Calculated properties

[DFT (r2SCAN)] europium hexaboride (EuB₆) (Pm-3m): free-carrier plasma frequency = 1.69 eV, v_F,rms = 2.06 ×10⁵ m/s, ρ·λ = 48.2 ×10⁻¹⁶ Ω m² [measured: plasma energy 0.409 eV (single crystal, 20 K, sum rule on the measured Drude optical conductivity)]
[r2SCAN+U] MoO(PO₄) (P-1): valence-band separation E_v1 − E_v2 within the VBM spin channel = 0.07 eV
[r2SCAN+rVV10 shifted to the HSE06 gap] (C3H6O)(Br2) (C2/c): index of refraction at 27° to the a-axis for a wavelength of 589 nm = 1.56, refractive index n_b at 589 nm = 1.94, index of refraction at 589 nm for light polarized 38° from the c-axis = 2.12
[DFT (r2SCAN)] Co₂₄Pt₅ (I-43m): average net Bader charge per Co atom = 0.15 e, average net Bader charge per Pt atom = -0.72 e
[DFT (r2SCAN)] Pd₁₂CuGa₃ (P4/mmm): formation enthalpy = -0.35 eV atom⁻¹
[DFT (r2SCAN)] Gd6Co2Ga (Immm): elastic stiffness constant C11 = 89.5 GPa, elastic stiffness constant C12 = 33.5 GPa, elastic stiffness constant C13 = 36.7 GPa, elastic stiffness constant C22 = 84.0 GPa, elastic stiffness constant C23 = 34.7 GPa, elastic stiffness constant C33 = 68.1 GPa
[r2SCAN+rVV10 shifted to the HSE06 gap] Cs₂AmBr₆ (P-3m1): index of refraction at 589 nm for light polarized perpendicular to the c-axis = 1.62, index of refraction along c at a wavelength of 589 nm = 1.96
[DFT (r2SCAN)] Sr₂Pt₄Ge₃Sb (P-4m2): volume-normalised absorption cross-section of a small spherical particle in water over 400–700 nm = 27 μm²/μm³, volume-normalised absorption cross-section of a small spherical particle in water over 700–1350 nm = 5.2 μm²/μm³
[DFT (r2SCAN)] Ag2Ga5 (C2/m): maximum ρλ over the transport axes = 10.2 ×10⁻¹⁶ Ω m²
[r2SCAN+rVV10] Ca6SbSe4 (Cmcm): total m_s (with SOC) = 1.00 μB per formula unit
[DFT (r2SCAN)] ScHfZr2As4 (P2/m): Fermi-level DOS including spin-orbit effects = 0.43 per eV per atom
[DFT (r2SCAN)] YCuSi (P-6m2): CIE 1976 lightness = 77, a* value = 3, CIE 1976 b* coordinate = 38, C* (CIELAB color) = 38